With r2SCAN, we obtain for ordered NaBr$_{0.75}$Cl$_{0.25}$ (Pm$\bar{3}$m, No. 221) a computed band gap of 5.30 eV.

With r2SCAN, we obtain for Zr$_2$TiSnO$_8$ (Pmma, No. 51) a computed band gap of 2.37 eV.

Calculations on Ti$_2$FeIn (P$\bar{1}$, No. 2) with HSE06 yield a computed band gap of 0.00 eV.

With HSE06, we obtain for tantalum diboride(100) surface (I4$_1$/amd, No. 141) (7.9 Å thick film) a computed band gap of 0.00 eV. As measured, bulk TaB2 (phase not stated) has a band gap of 0 eV (metallic, no gap).

Calculations on MgPb$_2$SSe$_2$(100) surface (Imm2, No. 44) (4.1 Å thick film) with PBEsol yield a computed band gap of 1.85 eV.

Calculations on ordered Hf$_{0.75}$Ti$_{0.25}$P (P3m1, No. 156) with OFR2 yield a computed band gap of 0.00 eV.

Calculations on HfZr2TiS8 (Pm) with HISS yield a computed band gap of 1.85 eV.

Calculations on tin disulfide (Fm$\bar{3}$m, No. 225) with HSE12s yield a computed band gap of 0.00 eV. Experiment gives SnS2 (P-3m1) a band gap of 2.1 eV (n-type).

Calculations on tetragonal SrGaAlSe4 (strontium gallium aluminum selenide) (No. 125) with HISS yield a computed band gap of 3.15 eV.

With HSE06, we obtain for Ti$_4$TaCo$_3$ (P4/mmm, No. 123) a computed band gap of 0.00 eV.

With HSE06, we obtain for CuCdHgAlSe$_4$ (I$\bar{4}$, No. 82) a computed band gap of 1.21 eV.

With r2SCAN, we obtain for Ba$_2$IrO$_4$(100) surface (I4/mmm, No. 139) (8.0 Å thick film) a computed band gap of 0.00 eV. As measured, Ba2IrO4 (I4/mmm) has a band gap of 0.11 eV (film, 295 K, optical absorption edge).